First-principles data

zinc telluride (ZnTe), (110) face, thickness t = 4.4 Å / DFT (r2SCAN) / valence band maximum below the vacuum level 5.6 eV; vs experiment: ionisation energy = 5.76 eV ((110) face)
Ga2TeSe [P3m1], ultrathin sheet, layer count 1 / HSE06@PBE (remark: doubtful) / valence band maximum below the vacuum level 5.4 eV
In2SeS, antimony-for-selenium substitution (Sb_{Se}) in a sheet, with 11.1% antimony / hybrid DFT (HSE06) (remark: doubtful: the k-mesh, or the interpolation on it, may be too coarse) / valence band maximum below the vacuum level 5.8 eV
AlTaO4 [C2/m], (100) surface, 11.6 Å film / DFT (PBEsol) / valence band maximum below the vacuum level 7.7 eV
BAl2P2As [Imm2], (100) surface, 9.2 Å film / DFT (PBE) / valence band maximum below the vacuum level 5.5 eV
(110)-oriented rock-salt sodium hydride surface, thickness t = 6.8 Å / revPBE / valence band maximum below the vacuum level 4.2 eV
tetragonal tin(II) oxide, ultrathin sheet, layer count 1 / rev-vdW-DF2 / valence band maximum below the vacuum level 5.6 eV; vs experiment: SnO (P4/nmm): ionisation energy = 4.65 eV (film, p-type, measured in air, photoelectron spectroscopy in air)
Pt4S4TeSe3, gallium-for-platinum substitution (Ga_{Pt}) (next to 3 S and 3 Se) in a sheet, with 8.33% gallium / HSE03 (remark: doubtful: the cells may be in different spin or electronic states, so their differences needn't come from the stated change) / valence band maximum below the vacuum level 6.6 eV
(100)-oriented Ca2BaAs2 surface [Cmc21], thickness t = 6.9 Å / HSE06@PBE / valence band maximum below the vacuum level 3.7 eV
SnGeS2Se2 [Pm], ultrathin sheet, layer count 1 / PBE+D3(BJ) (remark: doubtful) / valence band maximum below the vacuum level 5.8 eV
AuAsP2Se7 [C2], ultrathin sheet, 2L / hybrid DFT (HSE06) (remark: doubtful) / valence band maximum below the vacuum level 4.7 eV
(11-20)-oriented ZnCdMg2O4 surface [P3m1], thickness t = 5.0 Å / hybrid DFT (HSE06) / valence band maximum below the vacuum level 6.6 eV
2H-SiC [P63mc], (11-20) surface, 9.2 Å film, hydrogen-capped / DFT (PBE) / valence band maximum below the vacuum level 5.1 eV
(100)-oriented SbVTe4 surface [Pmn21], thickness t = 3.6 Å / DFT (PBE) / valence band maximum below the vacuum level 4.9 eV
chalcopyrite CuInSe2 [I-42d], (110) surface, 8.2 Å film / hybrid DFT (HSE06) / valence band maximum below the vacuum level 5.7 eV; vs experiment: CuInSe2 (I-42d): ionisation energy = 5.65 eV (single crystal, (011) face, photoelectron spectroscopy)
indium pyrosilicate (In2Si2O7) [C2/m], (110) face, thickness t = 5.2 Å / DFT (PBEsol) / valence band maximum below the vacuum level 7.3 eV
(11-20)-oriented GeSnSSe surface [R3m], thickness t = 6.0 Å / DFT (PBEsol) / valence band maximum below the vacuum level 4.5 eV
GaIn5Te6, ultrathin sheet / LAK / valence band maximum below the vacuum level 5.6 eV
(100)-oriented Mg4HgTe5 surface [I-4], thickness t = 10.2 Å / DFT (PBEsol) / valence band maximum below the vacuum level 5.6 eV
PtHfS4 [C2/m], ultrathin sheet, 2L / r2SCAN+D3(BJ) / valence band maximum below the vacuum level 6.4 eV
CuLaO2, (11-20) slab, ca. 8 Å thick / DFT (PBE) / valence band maximum below the vacuum level 3.6 eV
Ge2SSe [P21/m], sheet, 3 layers / DFT (PBE) / valence band maximum below the vacuum level 4.7 eV; vs experiment: Ge2SSe (alloy, Pnma): ionisation energy = 5.6 eV (XPS)
(11-20)-oriented Al2InAsSb2 surface [P3m1], thickness t = 4.4 Å / DFT (LDA) / valence band maximum below the vacuum level 5.2 eV
sinoite (disilicon dinitride oxide), (110) face, thickness t = 18.9 Å / RPBE / valence band maximum below the vacuum level 6.6 eV